First-principles data

[optB88-vdW] GaAuTe2 in P3m1, trigonal, (11-20) surface plane, 8.8 Å thick film: calculated E_g^dir = 0.985 eV
[DFT (PBEsol)] MnLi2N2 in P-3m1, trigonal, substitutional carbon on the nitrogen site (C_{N}), 1/18 substitution: length of lattice vector a = 2.989 Å, c lattice constant = 5.335 Å, avg. dopant–NN distance (6 neighbors) = 1.988 Å, relative change in mean atomic volume = 0.452 %
[HSE06 hybrid DFT] Bi4Sb2Te9 in C2/m, monoclinic, 2D slab, 1 layer thick: E_vac − E_VBM = 5.46 eV
[DFT (PBE)] In2PSb in Cm: cell volume per atom = 31.1 Å³/atom
[PET-MAD-S 1.6 (machine-learned potential)] C54-TiSi2, (001) surface plane, 8.5 Å thick film: surface energy = 1.95 J/m²
[DFT (PBEsol)] monoclinic RbCOF₃ in P2₁/c, K-on-Rb substitution, 1 out of 8: calculated largest eigenvalue gap in the neighborhood of the Fermi level = 6.348 eV, calculated occupied-unoccupied gap = 6.348 eV
[PBE+D3(BJ)] Na2Li4CdCl8 in I4/mmm (remark: doubtful): reciprocal of the direction-averaged inverse hole effective mass = 1.792 m0
[r2SCAN meta-GGA] Sc2O3 in C2/m, (100) surface, 5.6 Å film: E_vac − E_VBM = 6.64 eV
[DFT (PBE)] PtRhO4 in Cmmm, orthorhombic, neutral rhodium-site vacancy (V_{Rh}), 24-atom host supercell: density of states N(E) averaged over approximately E_F ± 0.4 eV = 0.661 states/eV per atom
[DFT (PBEsol)] AlGaNAs in P3m1, trigonal: formation energy = -0.38 eV per atom
[DFT (PBE)] WP2 in C2/m, monoclinic, (100) surface plane, 11.2 Å thick film: work function φ = 4.67 eV
[HSE06@PBE] ordered Sn0.25Si0.75 in P2/m, monoclinic, (100) surface plane, slab thickness 11.4 Å, H-passivated: calculated energy band gap = 1.15 eV
[MACE-MPA-0+D3(BJ) (machine-learned potential)] argutite (GeO2), substitutional aluminum on the germanium site (Al_{Ge}), 1/8 substitution: substitutional energy = -2.45 eV
[PBE+D3+U] ZnO, (10-10) surface plane, 8.4 Å thick film: E_vac − E_VBM = 6.08 eV [experiment: ionisation energy 7.82 eV ((10-10) face)]
[PET-MAD-S 1.6 (machine-learned potential)] Al3Ga4Sb7 in Cm, monoclinic, neutral antimony-site vacancy (V_{Sb}) (site 4 of 7), supercell size: 42 atoms, reference: pure elements: energy of formation = 3.42 eV
[rev-vdW-DF2] Sc2Ge2Te5 in P-3m1, trigonal, substitutional iodine on the tellurium site (I_{Te}) (next to 6 Ge), 1/20 substitution: length of lattice vector a = 4.173 Å, avg. dopant–NN distance (6 neighbors) = 3.109 Å, relative change in mean atomic volume = 0.672 %
[DFT (PBEsol)] Mo, (111) film, about 13 Å thick, with In for the outermost Mo: work function φ = 4.27 eV
[PBE+D3(BJ)] Al3PN2 in Cmc21, orthorhombic, (110) surface plane, 15.1 Å thick film: E_vac − E_VBM = 5.83 eV
[DFT (PBE)] Au2AgSn in P-6m2, As substituting for Sn, 1 in 8: density of states N(E) averaged over approximately E_F ± 0.4 eV = 0.431 states/eV per atom
[DFT (PBEsol)] α-quartz SiO2 in P3221, trigonal, (0001) surface plane, 5.5 Å thick film: calculated energy band gap = 3.30 eV [experiment: bulk SiO2 (quartz, P3121): band gap 9.0 eV (approximate)]
[PW91] rhombohedral LaOF in R-3m, rhombohedral, (0001) surface plane, 20.1 Å thick film: E_vac − E_VBM = 5.63 eV
[DFT (PBEsol)] CdH2O2, substitutional nitrogen on the oxygen site (N_{O}) in a sheet, 1/14 substitution (remark: doubtful): total magnetic moment per cell = 1 μ_B
[DFT (PBE)] NbTiB2 in Amm2, orthorhombic, (010) surface plane, 6.6 Å thick film: work function φ = 3.90 eV
[PBE+D3(BJ)] ordered Ge0.5Si0.5O2 in P21/c, monoclinic: calculated E_g^dir = 2.855 eV